Simulation summary

SevenNet-l3i5+D3(BJ) (machine-learned potential) run on MgSn2PbO4 (I4mm, #107) (remark: doubtful: the cell and its end members may not have kept one structure) finished: enthalpy of mixing ΔH_mix from the I4mm end members Sn3PbO4 and Mg3PbO4 = 13.45 meV atom⁻¹
r²SCAN run on ordered AsSbS1.5Te1.5 (C2/m, #12), (010) slab, 8.0 Å film (remark: doubtful: it includes the strain energy of another functional's geometry) finished: surface formation energy = 0.05 J m⁻²
r²SCAN run on SrAg2Hg (Cmcm, #63), (001) slab, 7.5 Å film finished: electronic density of states near the Fermi level (within about 0.2 eV) = 0.529 states/eV per atom
GGA-PBE run on cobaltic fluoride (CoF3) (R-3c, #167), (10-10) slab, 7.4 Å film (remark: not the ground state; doubtful) finished: work function φ = 7.92 eV
GGA-PBEsol run on MoRu (P-6m2, #187) finished: electronic density of states near the Fermi level (within about 0.2 eV) = 0.892 states/eV per atom, mean Fermi velocity ⟨v_F⟩ = 5.115 10⁵ m/s
HSE06@PBE run on Bi4Sb2Te9, neutral Bi_Sb in a sheet, 30-atom cell finished: ionisation energy = 5.49 eV
GGA-PBEsol run on TiVC2 (P4/mmm, #123), (110) slab, 10.5 Å film finished: electronic density of states near the Fermi level (within about 0.2 eV) = 0.440 states/eV per atom
GGA-PBEsol run on Rb2SbCl6 (Fm-3m, #225) finished: electronic density of states near the Fermi level (within about 0.2 eV) = 0.354 states/eV per atom
RPBE run on Co2AgCu2 (C2/m, #12) finished: electronic density of states near the Fermi level (within about 0.2 eV) = 0.941 states/eV per atom, electron spin polarization in an energy window around E_F = -67.51 %, largest atomic spin magnetic moment = 1.665 μ_B
PET-OMat-S (machine-learned potential) run on IrPd2NiGe2 (P-4m2), (001) surface, 6.4 Å film finished: surface formation energy = 1.08 J m⁻²
r²SCAN run on rock-salt NbC (Fm-3m), (001) surface, 13.4 Å film finished: electronic density of states near the Fermi level (within about 0.2 eV) = 0.319 states/eV per atom
r²SCAN+D3(BJ)-ATM run on pyrite iridium(IV) oxide finished: average volume per atom = 9.6 Å^3/atom; vs measured: IrO2 (P42/mnm): volume = 10.68 Å³/atom (diffraction)
WC run on VW (Pm-3m, #221) (remark: doubtful: it includes the strain energy of another functional's geometry) finished: mixing energy relative to V and W in the Im-3m structure = -85.17 meV atom⁻¹
HSE06@PBE run on tetragonal hafnium(IV) oxide, (100) slab, 5.3 Å film finished: ionisation energy = 5.80 eV
PBE+D3(BJ) run on ordered GaTe0.5S0.5 (P-6m2, #187) finished: crystallographic density D_x = 4.858 g/cm3, mean nearest-neighbour (NN) spacing = 2.479 angstrom, a-axis lattice constant = 3.857 angstrom, c = 15.87 angstrom, average nearest-neighbor distance around Te (CN = 3) = 2.623 angstrom
GGA-PBEsol run on dicalcium nitride hydride (Ca2NH) (P-3m1, #164), (10-10) slab, 6.0 Å film finished: CBM depth below vacuum = 1.60 eV
GGA-PBEsol run on In4Ga2SeS5, 2D sheet (remark: doubtful) finished: CBM depth below vacuum = 4.49 eV
SCAN run on Hf2ZrSnO8 (Fmm2, #42), neutral Zr_Hf, 24-atom cell, from the pure elements (remark: doubtful: it includes the strain energy of another functional's geometry) finished: ΔE_f = 0.15 eV
r²SCAN+D4 run on cubic boron monophosphide, (110) slab, 11.3 Å film finished: CBM depth below vacuum = 5.27 eV
optB88-vdW run on boron nitride (BN) (Fmm2, #42), 2D sheet, 2 layers finished: theoretical bandgap = 4.01 eV; vs measured: BN (hexagonal, P63/mmc): band gap = 5.9 eV (monolayer, 298 K, approximate value)
r²SCAN+rVV10 run on hcp Ni (P63/mmc), (10-10) surface, 4.2 Å film finished: work function φ = 4.95 eV; vs measured: Ni (phase not stated): work function = 5.15 eV (thermionic)
PET-OMAD-S (machine-learned potential) run on ordered In0.75Ga0.25P (P-43m, #215) finished: average volume per atom = 24.0 Å^3/atom
GGA-PBE run on Cu3Au-type ZrIr3, (111) slab, 6.9 Å film finished: electronic density of states near the Fermi level (within about 0.2 eV) = 1.202 states/eV per atom
WC run on marcasite-type ruthenium diphosphide finished: theoretical width of the largest electronic gap close to E_F = 0.442 eV, theoretical E_LUMO − E_HOMO = 0.442 eV; vs measured: optical gap = 1.0 eV (298 K, approximate, sintered sample, diffuse reflectance)